Computed values

PBE0@PBE run on In2AsP(11-20) surface (P3m1), 4.2 Å thick film finished: electron affinity (EA) = 2.95 eV
DFT-PBEsol run on FeCoPtNi (Pmmm), Ag dopant on a Co site (AgCo), sublattice concentration 1/8 finished: lattice constant a = 3.624 angstrom, unit-cell edge length b = 3.615 angstrom, unit cell dimension c = 3.706 angstrom, ⟨d⟩ from the doped site to its 12 NNs = 2.652 angstrom, ΔV/V (per-atom volumes) = 1.672 %
DFT-PBEsol run on Hf2ZrTi4N7 (I4mm) finished: D(E) averaged from about 0.4 eV below to about 0.4 eV above E_F = 0.381 states/eV per atom
DFT-PBE run on CdZnS2 (R3m) finished: calculated VBM–CBM gap = 1.25 eV
DFT-PBEsol run on TiMoN2O2(001) surface (C2/m), 18.9 Å thick film finished: E_surf = 0.77 J m⁻²
DFT-PBEsol run on SnGeO4 (Cmmm) finished: cell volume per atom = 10.8 A^3/atom
PET-OMAD-S (machine-learned potential) run on W2MoSi6(001) surface (C222), 6.6 Å thick film finished: E_surf = 2.05 J m⁻²
DFT-PBEsol run on Ba2ZrSnO6 (P4/mmm), N dopant on an O site (NO) (next to 2 Sn), doped with 16.7% nitrogen finished: calculated widest DOS gap near the Fermi level E_F = 2.347 eV, calculated E_LUMO − E_HOMO = 0.000 eV; vs observed: undoped BaZr0.5Sn0.5O3 (alloy, Pm-3m): band gap = 4.2 eV (UV-vis diffuse reflectance at room temperature)
RPBE run on CdZn3S2Se2 (Cmm2), neutral Zn antisite on the Cd site (ZnCd), 32-site supercell, all Δμ = 0 relative to the elemental phases (remark: doubtful: it includes the strain energy of another functional's geometry) finished: formation energy E_f = -0.70 eV
DFT (LDA) run on BiSc3Se2S4, sheet (remark: doubtful: it includes the strain energy of another functional's geometry) finished: formation energy from the elements = -1.48 eV per atom
DFT-PBE run on MnP-type iridium monosilicide(100) surface (Pnma), 11.1 Å thick film (remark: doubtful: it includes the strain energy of another functional's geometry) finished: E_surf = 2.51 J m⁻²
DFT (LDA) run on ZrTi3Ge4Si4 (C222) finished: D(E) averaged from about 0.4 eV below to about 0.4 eV above E_F = 0.359 states/eV per atom
DFT-r2SCAN run on rock-salt LiBr (Fm-3m), neutral Li vacancy, 54-atom cell, Br-rich finished: formation energy E_f = 0.84 eV
DFT-r2SCAN run on KRb5F6 (C2/m) (remark: doubtful) finished: directionally averaged hole effective mass (harmonic mean) = 3.003 mₑ
SevenNet-0 (machine-learned potential) run on Ni2Cu3Al5 (P4/mmm) (remark: doubtful: it relaxed to a cell whose proportions differ from the given one's by over 8%) finished: cell volume per atom = 12.9 A^3/atom
rVV10 run on WMo2VSO7 (Cm) (remark: doubtful: it includes the strain energy of another functional's geometry) finished: ΔE_mix vs. Cm WMo2VS8 and Cm WMo2VO8 = 29.37 meV atom⁻¹
DFT-PBE run on NbSe2 (niobium(IV) selenide) (P63/mmc), two-dimensional structure, 1-layer-thick film finished: calculated VBM–CBM gap = 0.00 eV; vs observed: bulk NbSe2 (P63/mmc): band gap = 0 eV (a metal, no gap)
DFT (LDA) run on GeC (R-3m), (11-20) surface, 6.5 Å film (remark: doubtful: it includes the strain energy of another functional's geometry) finished: E_surf = 1.88 J m⁻²
DFT-PBEsol run on PdTa2S3Se3, two-dimensional structure finished: D(E) averaged from about 0.4 eV below to about 0.4 eV above E_F = 0.159 states/eV per atom
DFT-PBEsol run on ThCr2Si2-type BaRu2As2 finished: lattice constant a = 4.142 angstrom, unit cell dimension c = 12.06 angstrom; vs observed: a = 4.152, c = 12.25 Å (ThCr2Si2-type tetragonal, 300 K, powder XRD)
HSE06@PBE run on scheelite-type lead tungsten oxide(001) surface (I41/a), 12.2 Å thick film finished: electron affinity (EA) = 3.60 eV
EAM (force field) run on FeW3 (Fm-3m) finished: polycrystalline longitudinal elastic wave velocity v_l = 4.984 km/s, S-wave velocity of the polycrystalline material = 2.723 km/s, Debye temperature from elastic constants = 367.6 K
DFT (LDA) run on rhombohedral germanium(II) selenide (R3m), two-dimensional structure, 2-layer finished: electron band mass = 0.32 mₑ
HSE06@PBE run on B1 lithium chloride finished: calculated minimum direct energy gap = 7.764 eV; vs observed: band gap = 9.4 eV (rock salt, mostly low-temperature values)